- Co3Ag3Sn2 [Pmm2]: GGA-PBE heat of formation 0.29 eV/atom
- NiPdSi$_{2}$ [Pmn2$_{1}$]: GGA-PBE (remark: doubtful: it includes the strain energy of another functional's geometry) heat of formation -0.44 eV/atom
- NbSi$_{6}$Ta$_{2}$ [C222]: RPBE (remark: doubtful: it includes the strain energy of another functional's geometry) heat of formation -0.46 eV/atom
- MnP-type PtSi: GGA-PBE heat of formation -0.67 eV/atom [measured: formation enthalpy = -120 kJ/mol (298.15 K)]
- Ge$_{3}$Si$_{2}$Sn$_{7}$ [P3m1]: LDA (remark: doubtful: it includes the strain energy of another functional's geometry) heat of formation 0.12 eV/atom
- Nb2CN [R-3m]: GGA-PBE (remark: doubtful: it includes the strain energy of another functional's geometry) heat of formation -0.82 eV/atom
- TiVCo2Si2 [P21/m]: WC (remark: doubtful: it includes the strain energy of another functional's geometry) heat of formation -0.75 eV/atom
- ZnSnAsSb [R3m]: PBE+D3(BJ) (remark: doubtful: it includes the strain energy of another functional's geometry) heat of formation -0.03 eV/atom